DFT results

Crystal  Space group  Case  Functional  Remark  Work function [eV]  measured
(001) B1 gadolinium(III) nitride surface  -  4.9-Å-thick slab  DFT (PBEsol)  -  2.35  -
ilmenite NiTiO3  R-3  (0001) surface, 18.1 Å film  DFT (PBEsol)  -  6.77  -
Ag  -  (0001) film, about 7 Å thick, with In for the outermost Ag  RPBE  -  3.52  -
(010) FeB-type YNi surface  -  6.1-Å-thick slab  DFT (PBEsol)  -  3.54  -
GeSiC  C2/m  (010) surface, 6.9 Å film  DFT (PBEsol)  -  4.50  -
zirconium(I) bromide  R-3m  sheet, 2 layers thick  DFT (PBEsol)  doubtful  3.53  -
(010) PtNiGe2 surface  P21/m  7.2-Å-thick slab  DFT (LDA)  -  4.80  -
(001) copper(II) sulphide surface  Cmcm  21.1-Å-thick slab  DFT (PBE)  -  3.04  -
(11-20) TiHfCN surface  R3m  4.7-Å-thick slab  DFT (PBE)  -  3.15  -
(0001) indium metal surface  R-3m  5.7-Å-thick slab  DFT (PBE)  -  3.95  In (I4/mmm): work function 4.09 eV (polycrystal, photoelectric effect)
(11-20) ZrTiN2 surface  R-3m  4.7-Å-thick slab  DFT (PBE)  -  3.07  -
(0001) C40 niobium disilicide surface  -  10.9-Å-thick slab  PW91  -  4.09  NbSi2 (P6222): work function 4.18 eV (298 K)
AlScO3  P3m1  sheet, 2 layers thick  vdW-DF  doubtful  8.82  -
(10-10) tantalum heminitride surface  P-31m  4.6-Å-thick slab  DFT (r2SCAN)  -  3.68  -
Mo  Im-3m  (110) surface, 8.9 Å film  PBE+rVV10L  -  4.74  work function 4.95 eV ((110) face)
(0001) Pt2Ni surface  P-3m1  12.9-Å-thick slab  DFT (PBE)  -  5.35  -
NiCu2  I4/mmm  (001) surface, 21.1 Å film  PW91  -  4.48  -
(110) Fe3NiB2 surface  Fmm2  5.3-Å-thick slab  DFT (PBE)  -  4.27  -
(001) C49-titanium disilicide surface  -  8.9-Å-thick slab  DFT (r2SCAN)  -  4.57  TiSi2 (Fddd): work function 3.95 eV
(0001) t-tellurium surface  -  9.9-Å-thick slab  DFT (PBE)  -  4.32  Te (hexagonal, P3121): work function 4.95 eV
dititanium monoxide  -  (10-10) film, approximately 10 Å thick, with Ag on the outermost Ti sites  PBEsol+U  -  3.72  -
AuCuSn8  C222  (100) surface, 13.3 Å film  revPBE  -  3.93  -
Zr4CN  Cmmm  (010) surface, 11.5 Å film  DFT (PBE)  -  3.08  -
(100) Cu3Al4 surface  C2/m  4.4-Å-thick slab  DFT (r2SCAN)  -  4.42  -
(101) PdPb2 surface  I4/mcm  8.9-Å-thick slab  DFT (PBEsol)  -  4.03  -
(100) HfTiSi2 surface  Pmn21  5.6-Å-thick slab  PW91  -  3.97  -
titanium  -  (001) film, approximately 12 Å thick, with Sb on the outermost Ti sites  DFT (r2SCAN)  -  4.26  -
ZrTiSi2  P21/m  (100) surface, 10.3 Å film  DFT (r2SCAN)  -  3.53  -
(100) MnP-type chromium(III) phosphide surface  Pnma  10.6-Å-thick slab  DFT (PBE)  doubtful  4.89  -
NbC  P63/mmc  (11-20) surface, 6.2 Å film  DFT (PBEsol)  -  3.95  NbC (Fm-3m): work function 3.8 eV
(010) TiTaSi4 surface  Amm2  3.6-Å-thick slab  AM05  -  4.49  -
(010) Ru3Al surface  Immm  8.6-Å-thick slab  DFT (PBEsol)  -  4.86  -